DFT results

trigonal RaAs2O6(10-11) [P-31m, no. 162], 7.0 Å thick layer by HSE06 hybrid DFT -> computed band gap E_g 5.0 eV
orthorhombic Ta5Au [Cmmm, no. 65] by r2SCAN+SOC -> density of states N(E) averaged over approximately E_F ± 0.2 eV 0.901 states/eV per atom
Cd2ZnSeTe2 [I-4m2] by GLLB-SC -> electron effective mass m* 0.09 m₀
tetragonal ordered In0.8Ga0.2As(100) [I-4, no. 82], 19.0 Å thick layer by DFT (PBEsol) -> computed smallest direct gap 0.701 eV [experiment: In0.8Ga0.2As (alloy, zinc blende, F-43m): band gap 0.56 eV (film, 77 K, photoluminescence)]
tetragonal V4CrMn [P4/mmm, no. 123], neutral point defect Cr_V (next to 4 Cr, 1 Mn and 9 V), supercell size: 24 atoms by r2SCAN+rVV10 -> density of states N(E) averaged over approximately E_F ± 0.4 eV 0.799 states/eV per atom
Ca2SnS4 [Pbam], neutral Sn vacancy, 28-atom cell by DFT-LDA (remark: doubtful: the moment doesn't fit the electron count, so bands are partly filled on this k-mesh) -> total magnetic moment per cell 2.261 μ_B, maximum spin magnetic moment on a single atom 0.374 μ_B
monoclinic Nb7B6S [C2, no. 5], pair in the middle configuration by r2SCAN meta-GGA -> density of states N(E) averaged over approximately E_F ± 0.4 eV 0.365 states/eV per atom
tetragonal NbPt2(110) [I4/mmm, no. 139], 11.9 Å thick layer by rVV10 -> work function Φ 5.1 eV
hexagonal BaHfAu2Ga2(11-20) [P-6m2, no. 187], 6.7 Å thick layer by WC (remark: doubtful: it includes the strain energy of another functional's geometry) -> surface energy γ 1.3 J/m²
Au4Cu3In [C2/m], neutral Cu-on-In antisite, 32-atom cell by r2SCAN+D3(BJ) -> density of states N(E) averaged over approximately E_F ± 0.4 eV 0.300 states/eV per atom
monoclinic ordered W0.4Mo0.6S2 [Cm, no. 8], sheet, 1L nanosheet by N12 -> E_vac − E_VBM 5.7 eV
cubic Y3Fe4Si4 [I-43m, no. 217] by r2SCAN+rVV10 -> density of states N(E) averaged over approximately E_F ± 0.4 eV 0.811 states/eV per atom
CaPtPdGa5 [Imm2] by SevenNet-l3i5 (machine-learned potential) -> E_form -0.6 eV per atom
orthorhombic Ti3Ta(100) [Imm2, no. 44], 5.6 Å thick layer by rev-vdW-DF2 (remark: doubtful: it includes the strain energy of another functional's geometry) -> surface energy γ 2.2 J/m²
monoclinic Zr2TiGeO8 [C2/m, no. 12], neutral point defect V_Zr, 36 atoms per supercell, pure elements as reference by r2SCAN meta-GGA -> formation energy 16.5 eV
monoclinic SrTeO4(010) [P2/c, no. 13], 18.1 Å thick layer by HISS -> E_vac − E_VBM 7.3 eV
tetragonal La3Pd2Si2N3(100) [I4/mmm, no. 139], 7.7 Å thick layer by DFT (PBEsol) -> computed band gap E_g 0.0 eV
monoclinic Ti3Ta3Si4 [C2, no. 5], point defect In_Si (site 3 of 3), 1-in-12 replacement by HISS -> density of states N(E) averaged over approximately E_F ± 0.4 eV 0.280 states/eV per atom
monoclinic Cu3Si [C2/m, no. 12], point defect Bi_Si, 1-in-8 replacement by DFT (PBEsol) -> density of states N(E) averaged over approximately E_F ± 0.4 eV 0.306 states/eV per atom
rhombohedral ordered Ga0.8Al0.2As0.8Sb0.2 [R3m, no. 160], point defect Zn_Al, 1-in-4 replacement by r2SCAN meta-GGA -> substitutional energy 0.9 eV
rhombohedral NaCd4P3(11-20) [R-3m, no. 166], 6.5 Å thick layer by r2SCAN meta-GGA -> nearest-neighbor distance averaged over all atoms 2.616 Å, slab thickness d between the centres of the outermost atoms 4.826 Å, minimum atomic pair distance r_min 2.488 Å
Sc2Au2Zn3, (100) film, ~9 Å thick, indexed on the ordered crystal's axes, outermost Au replaced by Ag by DFT (PBEsol) -> work function Φ 3.6 eV
monoclinic ordered Zr0.5Ti0.5O2 [P2/c, no. 13] by DFT (PBEsol) -> lattice parameter a 4.899 Å, lattice constant b 5.123 Å, cell length c 5.044 Å, ρ_calc 5.380 g/cm³, nearest-neighbor distance averaged over all atoms 1.927 Å, conventional-cell β 97.92 deg [experiment: Zr0.5Ti0.5O2 (orthorhombic, Pbcn): density 5.15 g/cm³ (theoretical density from unit cell)]
cubic Gd4RhIn [F-43m, no. 216] by r2SCAN meta-GGA -> density of states N(E) averaged over approximately E_F ± 0.4 eV 0.870 states/eV per atom, near-E_F spin polarization 11.74 %, maximum spin magnetic moment on a single atom 7.526 μ_B